Computed values

Compound, Symmetry, Case, Theory, Remark, Theoretical band gap [eV], measured
CSi3, P3m1, under 20 GPa pressure, HISS, -, 0.00, -
C4HfSiW2, P3m1, -, HSE12, -, 0.00, -
LaY3, P-6m2, using the LaSc3 cell parameters, HSEsol, -, 0.00, -
CNNb2Ta2, P3m1, "(0001) biaxial strain, ε∥ = +2%, ε⊥ = 0", DFT-HSE06, -, 0.00, -
AgCdCuGeS4, I-4, -, M06-SX, -, 1.83, -
Al2BaO4, Ama2, "(001) biaxial strain, ε = +1%", DD-RSH-CAM, -, 7.76, "Al2BaO4 (P63): optical gap 6.5 eV (roughly, at 10 K, by ultraviolet excitation spectroscopy, on a powder)"
MgO2Zn, C2/m, under 10 GPa pressure, DFT-HSE06, -, 4.39, "MgO2Zn (alloy, P63mc): band gap 4.5 eV (film)"
Br6Li2Mo, R-3, -, DFT-HSE06, doubtful, 0.94, -
Sr2TiGaN, P4/mmm, -, DFT-HSE06, -, 0.00, -
F6LiTlZr, P312, "(0001) biaxial strain, ε = -3%", DFT-HSE06, -, 6.59, -
LiP3Si2, Imm2, "[001], [100] shear strain component = +1.5%", DFT-HSE06, -, 0.77, -
Se2Te, C2, under uniaxial strain of -0.8% in the [010] direction, HSE06+D3, -, 1.58, -
Cu2FePd, P4mm, under uniaxial strain of +1% in the [100] direction, DFT (LDA), -, 0.00, -
NbCdBr4, C2/m, on the lattice of NbCdI4, HISS+SOC, -, 0.00, -
FLaO, P4/nmm, -, DFT-HSE06, -, 3.80, -
BrISn, C2/m, using the PbBrI cell parameters, DD-RSH-CAM, -, 2.89, -
LiLuS2, I41/amd, -, DFT-PBEsol, -, 1.72, -
AuCd-type IrMo, -, "(001) biaxial strain, ε = +2%", HSEsol+SOC, -, 0.00, "unstrained IrMo (Pmma): band gap 0 eV (a metal, no gap)"
Ni2RuW, Cmmm, -, DFT-r2SCAN, -, 0.00, -
Au6Hg2Pt3Zn, Cmm2, "(100) biaxial strain, ε∥ = +2%, ε⊥ = 0", DFT-r2SCAN, -, 0.00, -
chalcopyrite CdGeAs2, I-42d, -, DFT-HSE06, -, 0.43, band gap 0.53 eV
AlGaN4Sc2, C2/m, -, DFT-HSE06, -, 2.31, -
Ge4Sn, Imma, "(100) biaxial strain, ε = +2.4%", DFT-HSE06, -, 0.00, -
BaIn2O6Pb, R-3, -, DFT-r2SCAN, -, 2.36, -